DFT results

According to r2SCAN-L, CaAu5Ga2 intermetallic (space group Immm, No. 71) (remark: doubtful: it includes the strain energy of another functional's geometry) has an E_f of -0.35 eV/atom. At the PET-OMat-S (machine-learned potential) level, the (101) facet of V5Cr4Ni intermetallic (space group P4/mmm, No. 123) (8.5 Å film) shows a γ_surf of 2.92 J m-2. At the HSE06+D3(BJ) level, a neutral Ge-on-Se antisite (site 1 of 7) in Sn2Ge2SSe7 (space group P3m1) (36-atom cell) (remark: doubtful: a label or description may not fit the structure that was computed) shows a calculated energy gap between occupied and unoccupied states of 0.123 eV. At the DFT (PBEsol) level, Cu4C4N4TeSeS2 (space group Cm, No. 8) shows a cell volume per atom of 18.7 Å³/atom. At the MACE-MPA-0 (machine-learned potential) level, PtPd6Au2 intermetallic (space group C2/m, No. 12) shows a bulk modulus B of 155 GPa. At the r2SCAN+rVV10 level, Co2Ni3Cu intermetallic (space group P-3m1, No. 164) shows a net spin moment of 0.95 μ_B/atom. Measurements on Rb2WBr6 (Fm-3m) find a volume of 32.06 Å³/atom (diffraction). At the DFT (PBEsol) level, rubidium tungsten bromide (Rb2WBr6) (space group Fm-3m, No. 225) shows a cell volume per atom of 30.7 Å³/atom. At the DFT (PBEsol) level, Nb substituting for Ti (12-fold site) in Ti2As (space group P31m) (1 in 18) shows a density of states within about 0.4 eV of the Fermi energy of 0.935 states/eV per atom. According to DFT-LDA, the (110) facet of Sc5Ir4Pd intermetallic (space group P4/mmm, No. 123) (4.5 Å film) (remark: doubtful: it includes the strain energy of another functional's geometry) has a γ_surf of 2.09 J m-2. At the PBEsol+DMFT level, the point defect In_Co in CsCl-type cobalt monosilicide (space group Pm-3m, No. 221) (12.5% In) shows a largest long-lived d-shell local moment in the paramagnetic state of 0.193 Bohr magnetons and an instantaneous d-shell moment (maximum over sites) of 1.344 Bohr magnetons. According to BEEF-vdW, cesium thorium iodide (Cs2ThI6) (space group Fm-3m, No. 225) has an E_f of -1.71 eV/atom. According to DFT-LDA, the neutral point defect Va_Sb (9-fold site) in zirconium gallium antimonide (Zr2GaSb3) (space group P-4m2, No. 115) (24-atom cell, from the pure elements) (remark: doubtful: it includes the strain energy of another functional's geometry) has a defect formation enthalpy ΔHf of 3.30 eV. According to OFR2, the point defect Br_O (site 1 of 3) in silver bismuth oxide (Ag2BiO3) (space group Pnn2, No. 34) (1 in 12) (remark: doubtful: it includes the strain energy of another functional's geometry) has a substitutional energy of 0.32 eV. According to HSE06 hybrid DFT, the (010) facet of calcium bismuth oxide (CaBi2O4) (space group Fdd2, No. 43) (6.0 Å film) has a VBM depth below vacuum of 5.97 eV. At the MACE-MPA-0 (machine-learned potential) level, Co8In (space group I4/mmm) shows an E_f of 0.09 eV/atom. According to DFT-LDA, the neutral point defect Mg_Zr in magnesium zirconium nitride (MgZr3N) (space group Pm-3m, No. 221) (35-atom cell, from the pure elements) (remark: doubtful: it includes the strain energy of another functional's geometry) has a defect formation enthalpy ΔHf of 1.34 eV. According to r2SCAN-L, the neutral point defect Zr_Ta in ZrTa2 intermetallic (space group Fd-3m, No. 227) (24-atom cell, Zr-rich) (remark: doubtful: it includes the strain energy of another functional's geometry) has a defect formation enthalpy ΔHf of 0.75 eV. According to DFT (PBEsol), barium lead niobium oxide (Ba2PbNb2O8) (space group R-3m, No. 166) has an average electron effective mass of 0.80 m_e. According to DFT-LDA, calcium yttrium selenide (CaY6Se8) (space group Fm-3m, No. 225) (remark: doubtful: it includes the strain energy of another functional's geometry) has an E_f of -1.95 eV/atom. At the HSE06 hybrid DFT level, a (001) slab of Ba2Sr2Zn intermetallic (about 13 Å thick (on the ordered crystal's own axes), with Eu for the outermost Sr) shows a net spin moment of 3.12 μ_B/atom. At the DFT (PBEsol) level, the point defect O_F in hafnium titanium fluoride (HfTiF6) (space group Fm-3m, No. 225) (1 in 24) shows a density of states within about 0.4 eV of the Fermi energy of 0.425 states/eV per atom, a spin polarization near EF of 97.63 %, a M_tot per cell of 7 Bohr magnetons and a largest atomic spin magnetic moment of 1.282 Bohr magnetons. According to r2SCAN+SOC, the neutral point defect Va_Al (site 2 of 3) in IrRh4Al5 intermetallic (space group P4/mmm, No. 123) (40-atom cell) has a density of states within about 0.4 eV of the Fermi energy of 0.193 states/eV per atom. At the DFT (PBEsol) level, In4GaPSb4 (space group Cm, No. 8) (remark: without LO-TO splitting) shows an ω_max(Γ) of 296 cm^-1. Experimentally, undoped ZrSiO4 (phase not stated) has a band gap of 6.5 eV (approximate). At the r2SCANh level, the point defect C_O in scheelite-type zirconium silicate (1 in 16) shows a calculated widest DOS gap near the Fermi level EF of 2.192 eV, a calculated energy gap between occupied and unoccupied states of 2.192 eV, a M_tot per cell of 2 Bohr magnetons and a largest atomic spin magnetic moment of 0.953 Bohr magnetons.